Computed values

formula	symmetry	case	lab value	method	remark	volume per atom [Å^3/atom]
rhombohedral As7 In8 Sb1	R3, No. 146	uniaxially strained by +3% along [11-20]	-	SevenNet-0 (machine-learned potential)	-	27.9
trigonal Au1 In1 Ni8 Sn2	P3m1, No. 156	under an applied pressure of 4 GPa	-	hybrid DFT (HSE06)	-	13.1
orthorhombic Ge4 Zr3	Cmcm, No. 63	-	-	DFT (r2SCAN)	-	18.8
orthorhombic Bi1 Sc4 Se3	Pmmm, No. 47	-	-	DFT (r2SCAN)	-	22.1
Ba2AgAuIn	Pmmm	-	-	DFT-PBEsol	-	29.8
tetragonal Au3 Ta1 Te4	P-42m, No. 111	-	-	DFT-PBEsol	-	27.1
TiPt2S2Se4	P3m1	-	-	r²SCAN+D3(BJ)	-	21.0
L10 CoPt	-	uniaxially strained by -0.5% along [001]	unstrained CoPt (P4/mmm): volume 13.34 Å³/atom (diffraction)	EAM (force field)	-	12.9
Sc4Ga2O	I4/mmm	-	-	DFT (r2SCAN)	-	18.6
CdMg7S6Se2	P3m1	+1% biaxial strain in the (0001) plane	-	hybrid DFT (HSE06)	-	24.2
rhombohedral F6 Hg1 Pt1	R-3, No. 148	-	-	hybrid DFT (HSE06)	-	15.1
MoCo4Al5	P4/mmm	-2% biaxial strain in the (100) plane	-	DFT (r2SCAN)	-	11.8
tetragonal Ca2 Nb1 O6 Sc1	P4/mmm, No. 123	-	-	PET-OMat-S (machine-learned potential)	-	13.3
tetragonal Cu2 Ge1 P1 Sc1	I4mm, No. 107	-	-	PET-OMat-S (machine-learned potential)	-	15.1
RbCuGeF6	P312	-	-	DFT (LDA)	-	15.3
orthorhombic Cu2 U1	Cmcm, No. 63	-	-	DFT-PBEsol	-	15.9
rhombohedral O8 Rb2 Se2 Sn1	R-3m, No. 166	-	-	WC	-	16.1
tetragonal Al2 P1 Sb1	I-42d, No. 122	under an applied pressure of 0.5 GPa	-	PET-OMat-S+D3(BJ) (machine-learned potential)	-	25.3
orthorhombic Ge1 N1 Zr3	Cmcm, No. 63	-	-	DFT (LDA)	-	16.1
monoclinic Ge3 Si7	Cm, No. 8	-	-	DFT (r2SCAN)	-	20.8
antifluorite dipotassium hexachlororhenate	Fm-3m, No. 225	-	volume 26.64 Å³/atom (diffraction)	SCAN	not the ground state	25.7
orthorhombic As2 B5 P1 Sb2	Imm2, No. 44	-	-	DFT (r2SCAN)	-	15.0
monoclinic Mo6 W1	C2/m, No. 12	(001) in-plane biaxial strain of -0.8%	-	DFT-PBEsol	-	15.3
orthorhombic Ba3 Ga2 Ge2	Immm, No. 71	(001) in-plane biaxial strain of -1.2%	-	MACE-MPA-0 (machine-learned potential)	-	30.9
τ-manganese aluminum	-	-	-	r²SCAN-L	-	13.1
hexagonal Ba1 O2 Sr1	P-6m2, No. 187	uniaxially strained by +2% along [11-20]	-	PET-MAD-S 1.6 (machine-learned potential)	-	18.9
tetragonal Ba2 S2 Te2 Zr1	I4/mmm, No. 139	-	-	SevenNet-0 (machine-learned potential)	-	32.3
TaSbRh6	P4/mmm	-	-	hybrid DFT (HSE06)	-	14.6
monoclinic Ge2 Pt5 Si3	P2/m, No. 10	under an applied pressure of 4.5 GPa	-	DFT (r2SCAN)	-	16.0
orthorhombic Pt1 Rh2 Sr2	Immm, No. 71	-	-	PET-OMat-S (machine-learned potential)	-	23.1
triclinic C10 Hg1 Mn2 O10	P-1, No. 2	under an applied pressure of 4.5 GPa	C10 Hg1 Mn2 O10 (P-1) at ambient pressure: volume 16.19 Å³/atom (diffraction)	rVV10	-	12.8
rhombohedral Au1 O2 Sb1	R-3m, No. 166	(0001) in-plane biaxial strain of -3%	-	MS1	-	16.9